Simulation summary

compound & space group & case & method & result & expt. \\
\hline
tetragonal SnZnO$_2$ & P4mm & at 1 gigapascals & HSE06@PBE & theoretical E$_g$^dir 1.605 eV & - \\
rhombohedral BaHfN$_2$ & R3m & (0001) plane strained biaxially by +2.4% & r2SCAN & strain energy E$_s$ 12.97 meV/atom; average in-plane normal stress (+ tensile, − compressive) 4.256 GPa & - \\
PbTiO3 & Pm-3m & on the lattice of PbSnO3 & LDA & lowest zone-center optical phonon frequency (negative if imaginary) -273.0 cm^-1 & - \\
3C-SiC & F-43m & -1% biaxial strain in the (001) plane & PBEsol & volume 10.2 Å³ per atom & unstrained SiC (F-43m): volume = 10.35 Å³/atom (diffraction) \\